Q: What does BEEF-vdW give for Pd₃Al in I4/mcm?
A: The formation energy is -0.6 eV per atom.

Task: estimate the DFT (LDA) result for Pt₃Al in Pm-3m (+1.6% biaxial strain in the (110) plane).
Answer: lowest optical phonon at the zone centre (negative if imaginary) 93.47 cm⁻¹

Q: What does HSEsol give for NaMgLa2 in Pmm2?
A: The calculated band gap is 0.0 eV.

Q: What does DFT-HSE06 give for LaTaGe in P4/nmm (on the lattice of LaZrGe)?
A: The calculated band gap is 0.0 eV.

Task: estimate the vdW-DF3-opt1 result for CsNaS in P-6m2.
Answer: formation energy -1.2 eV per atom

Task: estimate the DFT-r2SCAN result for MgRuIn in Pmmm.
Answer: lowest optical phonon at the zone centre (negative if imaginary) 126.0 cm⁻¹

Task: estimate the optB88-vdW result for LaIrZn in P-6m2.
Answer: lowest optical phonon at the zone centre (negative if imaginary) 71.86 cm⁻¹

Q: What does DFT-r2SCAN give for Ba₃Sc₂Cu₂O₅S₂ in I4/mmm?
A: The formation energy is -2.7 eV per atom.

Task: estimate the DFT-PBEsol result for NiAgAl in Cmcm (remark: without LO-TO splitting).
Answer: highest zone-center phonon frequency 302 cm⁻¹

Task: estimate the MACE-MPA-0 (machine-learned potential) result for Sr₃ZnO in Pm-3m.
Answer: bulk modulus 31 GPa

Q: What does DFT-PBEsol give for TiZrCN in R3m?
A: The resistivity from phonons at 300 K (in the basal plane) is 14.67 μΩ cm, the resistivity from phonons at 300 K (along c) is 13.01 μΩ cm, the electron-phonon coupling constant λ is 0.474 and the electrons' mean free path at 300 K is 7.264 nm.

Task: estimate the DFT-PBEsol result for Cs₂TeCl₄Br₂ in I4/mmm.
Answer: elastic constant C33 16.43 GPa, elastic constant C44 7.27 GPa, Poisson's ratio (Hill average) 0.262, longitudinal speed of sound in a polycrystal 2.221 km/s, transverse speed of sound in a polycrystal 1.261 km/s and elastic Debye temperature 130.0 K

Task: estimate the DFT-PBEsol result for WSi in P4/nmm.
Answer: density of states within about 0.2 eV of the Fermi level 0.235 states/eV per atom and mean Fermi velocity 4.793 10⁵ m/s

Q: What does EAM (force field) give for CuAl in Pmmn (remark: doubtful: it relaxed to a cell whose proportions differ from the given one's by over 8%)?
A: The volume is 15 Å³ per atom.
Experiment gives CuAl (C2/m) a volume of 14.03 Å³/atom (diffraction).

Task: estimate the PET-MAD-S 1.6 (machine-learned potential) result for LaCuO₂ in P6₃/mmc (-0.5% biaxial strain in the (0001) plane).
Answer: mean lattice thermal conductivity at 300 K 12.66 W/(m K), lattice thermal conductivity across the c axis at 300 K 11.06 W/(m K), lattice thermal conductivity along the c axis at 300 K 15.84 W/(m K) and mean lattice thermal conductivity at 300 K with a single isotope of each element 12.70 W/(m K)

Q: What does DFT-HSE06 give for ordered ZnS₀.₅Se₀.₂₅Te₀.₂₅ in Pm (+1.6% uniaxial strain along [100])?
A: The calculated smallest direct gap is 1.876 eV.